DFT results

Calculations on tetragonal Li2AcBS4 in I-42m, #121 with PBEsol yield a bulk modulus of 68 GPa.
With SevenNet-0 (machine-learned potential), we obtain for orthorhombic YTaN2O in Pmc21, #26 a bulk modulus of 171 GPa.
With rigid-ion Morse (force field), we obtain for triclinic MgTiO3 in P-1, #2 a bulk modulus of 73 GPa. In the lab, MgTiO3 (R-3) shows a bulk modulus of 161 GPa (single crystal, high-pressure single-crystal X-ray diffraction).
With Stillinger-Weber (force field), we obtain for trigonal Cd2HgZn3Te6 in P31m, #157 a bulk modulus of 48 GPa.
With HSE06, we obtain for orthorhombic Cs4Au2AsP in Amm2, #38 a bulk modulus of 17 GPa.
Calculations on tetragonal ScRhAu2 in I-4m2, #119 with PET-OMat-S (machine-learned potential) yield a bulk modulus of 144 GPa.
With r2SCAN+D3(BJ), we obtain for InGaS2 in C2/m a bulk modulus of 34 GPa.
Calculations on monoclinic Ba3Zn4Ga2 in C2/m, #12 with PBEsol yield a bulk modulus of 36 GPa.
Calculations on monoclinic PtCd3Ag in Cm, #8 with PET-OMat-S (machine-learned potential) yield a bulk modulus of 82 GPa.
Calculations on rhombohedral HfNbV2C4 in R3m, #160 with PET-OMAD-S (machine-learned potential) yield a bulk modulus of 274 GPa.
Calculations on hexagonal perovskite BaNiO3 with HISS+SOC yield a bulk modulus of 105 GPa.
With HSE06+D3, we obtain for trigonal BeSe in P-3m1, #164 a bulk modulus of 32 GPa. Measurements on BeSe (zinc blende (B3), F-43m) find a bulk modulus of 92.2 GPa (powder, 300 K).
Calculations on monoclinic Ge5Si in P21/m, #11 with PET-MAD-S 1.6 (machine-learned potential) yield a bulk modulus of 67 GPa.
Calculations on tetragonal LiSr2RuO6 in I4/m, #87 with SevenNet-l3i5 (machine-learned potential) yield a bulk modulus of 99 GPa.
Calculations on orthorhombic WPd4Au in Pmmm, #47 with EAM (force field) yield a bulk modulus of 180 GPa.
With PET-OMAD-S (machine-learned potential), we obtain for hexagonal MoPd5 in P-62m, #189 a bulk modulus of 224 GPa.
With PBEsol, we obtain for orthorhombic Ti3SiO in Cmcm, #63 a bulk modulus of 186 GPa.
With r²SCAN, we obtain for orthorhombic CdHg6SeTe6 in Imm2, #44 a bulk modulus of 41 GPa.
Calculations on orthorhombic ordered Al0.25In0.75O in Amm2, #38 with PBEsol yield a bulk modulus of 96 GPa.
Calculations on tetragonal Ta2Pt in I4/mcm, #140 with PET-OMat-S (machine-learned potential) yield a bulk modulus of 229 GPa.
Calculations on tetragonal BaAg4Sb2 in P42/mnm, #136 with PET-OMAD-S (machine-learned potential) yield a bulk modulus of 62 GPa.
With r²SCAN, we obtain for orthorhombic Co2PtNi3 in Amm2, #38 a bulk modulus of 225 GPa.
With PBEsol, we obtain for cubic NbCoPb in F-43m, #216 a bulk modulus of 160 GPa.
Calculations on CsMgBi in P4/nmm with r²SCAN yield a bulk modulus of 17 GPa.
Calculations on cubic Ti2Co6B in Fm-3m, #225 with PET-OMat-S (machine-learned potential) yield a bulk modulus of 204 GPa.
With PBEsol, we obtain for InGa3N2As2 in R3m a bulk modulus of 88 GPa.
With EAM (force field), we obtain for tetragonal Zr6PtPd in I4/mmm, #139 a bulk modulus of 119 GPa.
With PBEsol, we obtain for orthorhombic ScIn3AlN5 in Imm2, #44 a bulk modulus of 151 GPa.
With optB88-vdW, we obtain for orthorhombic ordered AlAs0.5Sb0.5 in Pmc21, #26 a bulk modulus of 57 GPa.
With r²SCAN, we obtain for monoclinic MgHg2Se3 in Cm, #8 a bulk modulus of 50 GPa.
Calculations on orthorhombic Ni5PdSi3 in Amm2, #38 with PBEsol yield a bulk modulus of 185 GPa.
Calculations on Ti2NbZn3 in P4/mmm with PBEsol yield a bulk modulus of 135 GPa.